Simulation summary

When tetragonal MnCo<sub>3</sub>PtNi<sub>3</sub> (P-4m2) is calculated with MACE-MPA-0 (machine-learned potential), the lowest optical phonon at the zone centre (negative if imaginary) is 118.7 cm⁻¹.
When orthorhombic NbCrP (Pnma) is calculated with DFT-PBEsol (remark: doubtful: it includes the strain energy of another functional's geometry), the formation energy is -0.78 eV per atom.
When 1T-hafnium(IV) selenide (under biaxial strain of +2% in the (0001) plane) is calculated with PBE+D3(BJ), the lowest optical phonon at the zone centre (negative if imaginary) is 98.66 cm⁻¹.
When body-centered tetragonal elemental tin (I4/mmm) is calculated with PET-OMAD-S (machine-learned potential), the volume is 26.2 Å³ per atom. In the lab, it shows a volume of 29.51 Å³/atom (diffraction).
When cubic ErZn (Pm-3m) (lattice parameters set to LaZn values) is calculated with DFT-PBEsol, the density of states within about 0.2 eV of the Fermi level is 2.829 states/eV per atom, the mean Fermi velocity is 1.199 10⁵ m/s, the spin polarisation near the Fermi level is -75.94 % and the largest spin moment on one atom is 2.416 μB.
We ran DFT-PBE on monoclinic Pd<sub>4</sub>GeSi (C2/m) (remark: doubtful: it includes the strain energy of another functional's geometry) and found that its formation energy is -0.50 eV per atom.
We ran DFT-PBEsol on monoclinic ScInAl<sub>4</sub>N<sub>6</sub> (Cm) and found that its formation energy is -1.30 eV per atom.
When rhombohedral FeAu<sub>2</sub>CdZn<sub>4</sub> (R-3m) is calculated with PET-OMat-S (machine-learned potential), the lowest optical phonon at the zone centre (negative if imaginary) is 37.16 cm⁻¹.
We ran DFT (LDA) on rhombohedral Nb<sub>2</sub>Co<sub>3</sub>Ag (R-3m) (remark: doubtful) and found that its formation energy is 0.13 eV per atom.
When trigonal ZrSiC<sub>2</sub> (P3m1) is calculated with DFT-PBEsol, the formation energy is -0.04 eV per atom.
When orthorhombic VMoO<sub>5</sub> (vanadyl molybdate) (Amm2) is calculated with DFT-PBEsol, the density of states within about 0.2 eV of the Fermi level is 0.402 states/eV per atom, the spin polarisation near the Fermi level is 58.54 % and the largest spin moment on one atom is 0.417 μB. When VMoO5 (P4/n) is measured, the ordered moment is 0.41 μB (for V, 2 K, neutron powder diffraction).
We ran PBE+D3 on monoclinic Cs<sub>4</sub>As<sub>3</sub>Cl<sub>3</sub> (Cm) (under biaxial strain of +2% in the (001) plane) and found that its theoretical band gap is 0.33 eV.
When monoclinic HfTi<sub>5</sub>N<sub>6</sub> (C2/m) (+1.6% [100] uniaxial strain) is calculated with DFT-PBEsol, the volume is 9.8 Å³ per atom.
When BaPbZr2O6 (P4/mmm) (+1% biaxial strain in the (001) plane) is calculated with DFT-PBE (remark: doubtful), the electron effective mass is 0.47 electron masses.
We ran DFT-PBEsol on chalcopyrite magnesium silicon nitride (I-42d) and found that its volume is 10.6 Å³ per atom.
When orthorhombic Fe<sub>4</sub>CoNi (Amm2) (sheared by +0.75% between the [010] and [100] axes) is calculated with MEAM (force field), the energy relative to the unstrained cell is 0.269 meV/atom and the shear stress is 0.989 GPa.